Calculated properties

Task: estimate the r²SCAN+rVV10 result for rhombohedral InGaAl5P7 (R3m, rhombohedral) (under biaxial strain of +2% in the (0001) plane).
Answer: theoretical electronic band gap 1.56 eV

Q: What does DFT-PBEsol give for orthorhombic CdSr2IrO5 (Immm, orthorhombic)?
A: The volume is 14.4 Å^3/atom.

In the lab, BiNbO4 (P-1) shows a band gap of 3.36 eV (powder, diffuse reflectance).
Q: What does DFT-HSE06 give for orthorhombic BiNbO4 (bismuth orthoniobate) (Cmc21, orthorhombic)?
A: The theoretical min. direct gap is 3.934 eV.

Task: estimate the DFT-PBEsol result for wolframite nickel(II) tungstate (up-up-down-down spin configuration).
Answer: net magnetic moment μ 0.00 μ_B/atom